Simulation summary

Crystal & Symmetry & System & Theory & Remark & Volume [Å³ per atom] & experiment \\
\hline
I6 In1 K2 Sb1 & R3 & - & HSE06 & - & 47.1 & - \\
L10 PtFe & - & (001) plane strained biaxially by -0.8% & r2SCAN+rVV10 & not the ground state & 13.7 & unstrained PtFe (P4/mmm): volume 13.80 Å³/atom (diffraction) \\
Hg3 S1 Se2 & P3m1 & - & MACE-MPA-0 (machine-learned potential) & - & 29.7 & - \\
Sr2CuSb & Fm-3m & - & PET-OMat-S (machine-learned potential) & - & 30.5 & - \\
C24H56BiI9N4 & P-1 & +1.5% uniaxial strain along [010] & PBEsol & - & 12.6 & unstrained C24H56BiI9N4 (P-1): volume 12.49 Å³/atom (290 K, diffraction) \\
TiPd7 & Fm-3m & at 3 GPa & r2SCAN & - & 14.7 & - \\
ordered Nb$_{2}$In$_{0.5}$Ga$_{0.5}$C & P$\bar{6}$m2 & - & LDA & - & 14.7 & - \\
Ti-Co-Bi compound Ti$_{3}$CoBi & P2$_{1}$/m & - & PBEsol & - & 17.4 & - \\
Sc-Rh-Sn-Al compound ScRhSnAl$_{4}$ & P4/mmm & - & r2SCAN & - & 17.8 & - \\
CoPtNi$_{2}$Si$_{5}$ (cobalt platinum nickel silicide) & P3m1 & - & PBEsol & - & 13.3 & - \\
W-Mo-Co compound W$_{2}$MoCo$_{3}$ & Pmm2 & - & PBEsol & - & 12.8 & - \\
C1 Pb2 Sn1 & Ama2 & (001) plane strained biaxially by +0.5% & r2SCAN & - & 26.4 & - \\
Na1 O8 P3 & C2/m & ε_[001] = -3%, uniaxial & PBEsol & - & 11.0 & - \\
Al1 B2 O6 Y1 & R$\bar{3}$ & - & WC & - & 9.7 & - \\
Pt-Fe-Ni compound PtFe$_{4}$Ni$_{3}$ & C2 & ε_[100] = +4.5%, uniaxial & PBEsol & - & 11.7 & - \\
Pt-Al compound PtAl & R$\bar{3}$m & - & PBEsol & - & 14.7 & - \\
As2 Na1 O7 Sc1 & C2 & (001) plane strained biaxially by -1% & HSE06 & - & 13.1 & - \\
Bi2 C15 O15 W3 & P$\bar{1}$ & - & LDA & - & 15.0 & volume 17.61 Å³/atom (diffraction) \\
PuRh$_{2}$Si$_{2}$ (plutonium rhodium silicide) & I4/mmm & - & MACE-MPA-0 (machine-learned potential) & not the ground state & 16.8 & - \\
Mg1 P1 Se3 & R$\bar{3}$ & - & r2SCAN+D3(BJ) & - & 23.6 & volume 23.91 Å³/atom (diffraction) \\
Al3 B3 N5 Sb1 & Cm & - & rev-vdW-DF2 & - & 14.9 & - \\
Pt-Au compound PtAu$_{15}$ & P$\bar{6}$m2 & - & EAM (force field) & - & 16.9 & - \\
graphite (C) & P63/mmc & +1.5% uniaxial strain along [1-100] & r2SCAN+rVV10 & - & 8.8 & unstrained C (P63/mmc): volume 8.82 Å³/atom (diffraction) \\
TiSnPtS$_{6}$ (titanium tin platinum sulfide) & P3m1 & - & r2SCAN+rVV10 & - & 20.5 & - \\
Bi2 Ge1 Te4 & R$\bar{3}$m & (10$\bar{1}$0) plane strained biaxially by +1% & rVV10 & - & 34.4 & unstrained Bi2 Ge1 Te4 (R-3m): volume 29.61 Å³/atom (diffraction) \\
ordered Cd$_{0.2}$Hg$_{0.8}$S$_{0.4}$Se$_{0.6}$ & Imm2 & - & Stillinger-Weber (force field) & - & 26.8 & - \\
Nb$_{3}$VO$_{10}$ (niobium vanadium oxide) & Pm & - & r2SCAN+D3(BJ) & - & 12.2 & - \\
ordered Ni$_{3}$Si$_{0.5}$Ge$_{0.5}$ & P4/mmm & - & r2SCAN & - & 10.7 & - \\
tetragonal lanthanum oxide fluoride & P4/nmm & - & r2SCAN & - & 16.1 & volume 16.32 Å³/atom (diffraction) \\
ordered HfIrCoIn$_{0.5}$Ga$_{0.5}$ & P$\bar{4}$m2 & (001) plane strained biaxially by -2% & r2SCAN & - & 15.2 & - \\
Mn3FePt4 & P4/mmm & - & rVV10 & not the ground state & 15.1 & - \\
Cr$_{6}$Al$_{2}$GaB$_{6}$ (chromium aluminum gallium boride) & C2/m & (100) plane strained biaxially by +3% & PBEsol & - & 9.7 & - \\